First-principles data

When BaCuO2(O2) in P-1 is calculated with r2SCAN+U, the calculated lowest direct bandgap is 1.14 eV. When BaPb3Te4 (barium lead telluride) in No. 166 is calculated with HSE06 hybrid DFT, the calculated lowest direct bandgap is 1.55 eV. When ZnGeTeO6 in No. 149 is calculated with HSE06 hybrid DFT, the calculated lowest direct bandgap is 4.14 eV. When AgCdAlTe3 (silver cadmium aluminum telluride) in No. 21 is calculated with HSE06 hybrid DFT, the calculated lowest direct bandgap is 1.59 eV, the calculated Eg (with SOC) is 1.36 eV, the ρ is 5.41 g/cm^3 and the energy above the convex hull of competing phases is 16 meV/atom. When Cd2ZrO4 (cadmium zirconium oxide) in No. 12 is calculated with HSE06 hybrid DFT, the calculated lowest direct bandgap is 3.46 eV and the calculated Eg (with SOC) is 3.40 eV. When chalcopyrite ZnSiAs2 in I-42d is calculated with HSEsol, the calculated lowest direct bandgap is 1.66 eV, the calculated Eg (with SOC) is 1.59 eV, the ρ is 4.79 g/cm^3 and the energy above the convex hull of competing phases is -106 meV/atom. As measured, it has a smallest direct gap of 2.13 eV (300 K, A transition, electroreflectance), a band gap of 1.74 eV and a density of 4.7 g/cm³ (chalcopyrite). When YTiNbO6 in P21/c is calculated with HSE06 hybrid DFT, the calculated lowest direct bandgap is 5.05 eV, the ρ is 5.15 g/cm^3 and the energy above the convex hull of competing phases is 11 meV/atom. We ran HSE06 hybrid DFT on CdTm2S4 thiospinel (remark: 4f levels left out) and found that its calculated lowest direct bandgap is 2.13 eV. When it is measured, the band gap is 2.4 eV (spinel). We ran HSE06 hybrid DFT on Tl2PtCl6 in Fm-3m and found that its calculated lowest direct bandgap is 2.60 eV and its calculated Eg (with SOC) is 2.56 eV. We ran r2SCANh on GeSe2O6 in No. 14 and found that its calculated lowest direct bandgap is 5.79 eV, its calculated Eg (with SOC) is 5.74 eV, its ρ is 4.28 g/cm^3 and its energy above the convex hull of competing phases is -54 meV/atom. Experiment gives it a band gap of 5.27 eV (powder, optical diffuse reflectance) and a density of 4.336 g/cm³ (α, monoclinic, single crystal, X-ray density from lattice parameters). When In2Ga4O9 (indium gallium oxide) in No. 12 is calculated with HSE06 hybrid DFT, the calculated lowest direct bandgap is 3.61 eV. When Cd3BeTe4 (cadmium beryllium telluride) in No. 121 is calculated with HSE06 hybrid DFT, the calculated lowest direct bandgap is 1.99 eV, the calculated Eg (with SOC) is 1.69 eV, the ρ is 5.64 g/cm^3 and the energy above the convex hull of competing phases is 23 meV/atom. When PbTi(BO3)2 in R-3 is calculated with HSE06 hybrid DFT, the calculated lowest direct bandgap is 4.05 eV. When Cd4ZnTe5 (cadmium zinc telluride) in No. 160 is calculated with HSE06 hybrid DFT, the calculated lowest direct bandgap is 1.57 eV. In experiments on Cd0.8Zn0.2Te (alloy, F-43m), the optical gap is 1.57 eV (300 K, transmission cut-on energy, optical transmission). When In5As3S3 in No. 25 is calculated with HSE06 hybrid DFT, the calculated lowest direct bandgap is 0.97 eV. We ran HSE06 hybrid DFT on AlGeTe3 in No. 148 and found that its calculated lowest direct bandgap is 1.83 eV. We ran HSE06 hybrid DFT on SiSeS in P21/c and found that its calculated lowest direct bandgap is 3.69 eV. We ran HSE06 hybrid DFT on hexagonal antiperovskite BiBa3N and found that its calculated lowest direct bandgap is 1.47 eV, its ρ is 6.14 g/cm^3 and its energy above the convex hull of competing phases is -115 meV/atom. We ran HSE06 hybrid DFT on InGa2AlO6 in Pna21 and found that its calculated lowest direct bandgap is 4.23 eV. When calcite LuBO3 in R-3c is calculated with HSE06 hybrid DFT, the calculated lowest direct bandgap is 7.30 eV and the calculated Eg (with SOC) is 6.94 eV. When Ca3V2O8 (calcium orthovanadate) in No. 12 is calculated with r2SCAN meta-GGA, the calculated lowest direct bandgap is 4.02 eV. When Ca3V2O8 (R3c) is measured, the band gap is 3.55 eV (powder, UV-vis diffuse reflectance). When Cu2SiTe2Se in No. 36 is calculated with HSE06 hybrid DFT, the calculated lowest direct bandgap is 1.20 eV and the calculated Eg (with SOC) is 0.95 eV. When Cu2ZnSiS4 in Pmn21 is calculated with HSE06 hybrid DFT, the calculated lowest direct bandgap is 2.68 eV. Experiment gives Cu2ZnSiS4 (Pmn21) a smallest direct gap of 3.39 eV (wurtz-stannite, single crystal, E perpendicular to c, extrapolated to 0 K, piezoreflectance). When Ga2Te3 (gallium(III) telluride) in No. 9 is calculated with HSE06 hybrid DFT, the calculated lowest direct bandgap is 1.58 eV and the calculated Eg (with SOC) is 1.16 eV. In the lab, Ga2Te3 (F-43m) shows a band gap of 1.1 eV (298 K). When ZnCu2GeTe2S2 in No. 5 is calculated with HSE06 hybrid DFT, the calculated lowest direct bandgap is 1.06 eV. We ran HSE06 hybrid DFT on scheelite-type strontium molybdate in No. 88 and found that its calculated lowest direct bandgap is 5.24 eV. We ran HSE06 hybrid DFT on SbIO5 in No. 15 and found that its calculated lowest direct bandgap is 3.68 eV and its ρ is 5.77 g/cm^3. When CsCl3 in Pnma is calculated with HSE06 hybrid DFT, the calculated lowest direct bandgap is 4.28 eV, the ρ is 2.71 g/cm^3 and the energy above the convex hull of competing phases is -14 meV/atom. We ran HSE06 hybrid DFT on La2O2Te in I4/mmm and found that its calculated lowest direct bandgap is 3.06 eV and its calculated Eg (with SOC) is 2.58 eV. When SrAl2O4 (strontium aluminate) in No. 4 is calculated with r2SCANh, the calculated lowest direct bandgap is 5.88 eV, the calculated Eg (with SOC) is 5.79 eV, the ρ is 3.58 g/cm^3 and the energy above the convex hull of competing phases is -7 meV/atom. In the lab, SrAl2O4 (P21) shows an optical gap of 6.5 eV (onset of fundamental absorption in VUV spectra) and a band gap of 6.5 eV. When Mn2V3O8 (manganese vanadium oxide) in No. 12 is calculated with r2SCAN+U, the calculated lowest direct bandgap is 1.00 eV. We ran HSE06 hybrid DFT on SrBi4Ti4O15 (strontium bismuth titanate) in No. 63 and found that its calculated lowest direct bandgap is 3.77 eV, its calculated Eg (with SOC) is 3.44 eV, its ρ is 7.51 g/cm^3 and its energy above the convex hull of competing phases is 31 meV/atom. Experiment gives SrBi4Ti4O15 (orthorhombic, four-layer bismuth layer structure, Cmc21) a density of 7.4456 g/cm³ (ceramic, X-ray density, X-ray diffraction).